Computed values

formula  symmetry  system  theory  remark  result  experimental value
CaGeIr2Si  I4mm  -  PBEsol  -  minimum optical phonon frequency ω_min at the Γ point (imaginary modes negative) 124.2 1/cm; phonon-limited basal-plane resistivity at 300 K 16.66 uOhm cm; ρ_c (phonon-limited, 300 K) 10.10 uOhm cm; EPC constant λ 0.223; electron mean free path λ (300 K) 13.46 nm  -
β-Sn  I41/amd  -1% uniaxial strain along [001]  PBEsol  -  V/N 26.7 Å^3/atom  unstrained Sn (I41/amd): volume = 27.05 Å³/atom (diffraction)
Li2GaVO4  I-4  -  HSEsol  -  G_Hill 39.61 GPa; Hill Young's modulus E_H 104.3 GPa; C11 110.8 GPa; C12 76.09 GPa; C13 87.63 GPa; C33 144.0 GPa  -
AsBa2F2SbZn2  P4mm  -1.5% strain along the [100] axis, no transverse cell relaxation  PBEsol  without LO-TO splitting  highest-frequency Γ mode without LO–TO splitting 259 1/cm  -
AlPSi  P3m1  -  PET-OMat-S (machine-learned potential)  -  E_form -0.37 eV/atom  -
InLuN4Sc2  Pmmm  -  PBEsol  without LO-TO splitting  highest-frequency Γ mode without LO–TO splitting 603 1/cm  -
AlN  R3m  +1.6% strain along the [0001] axis, no transverse cell relaxation  MEAM (force field)  -  elastic strain energy 2.999 meV per atom; uniaxial stress (tension positive) 5.698 GPa  -
Rh4Ti  I4/mmm  -  r2SCAN  -  E_form -0.29 eV/atom  -
C6MoTa3V2  P4mm  -  PBEsol  -  bulk modulus B 333 GPa  -
Nb5In  P4/mmm  +3.6% biaxial strain in the (001) plane  HSE06  -  near-Fermi-level density of states (DOS, window half-width ≈ 0.2 eV) 0.626 states/eV per atom; elastic strain energy 40.62 meV per atom; avg. in-plane stress (+ = tension) 9.127 GPa  -
Cu2GaInO2Se2  Fmm2  -  r2SCAN  -  V/N 17.2 Å^3/atom  -
Mg4CuGa  I422  +1.5% biaxial strain in the (100) plane  r2SCAN  -  calculated energy band gap 0.00 eV  -
Mo3Si4Ge2  C2  -  r2SCAN  -  mean bond length at the Si site for 10-fold coordination 2.645 Å; mean bond length at the Ge site for 10-fold coordination 2.656 Å  -
BePb2SSe2  P-3m1  -  MACE-MPA-0 (machine-learned potential)  -  minimum optical phonon frequency ω_min at the Γ point (imaginary modes negative) -183.1 1/cm  -
RbAlPH  P63mc  -  PET-OMat-S (machine-learned potential)  -  minimum optical phonon frequency ω_min at the Γ point (imaginary modes negative) 57.25 1/cm  -
F6MgSi  Fm-3m  -  LDA  -  calculated energy band gap 7.63 eV  -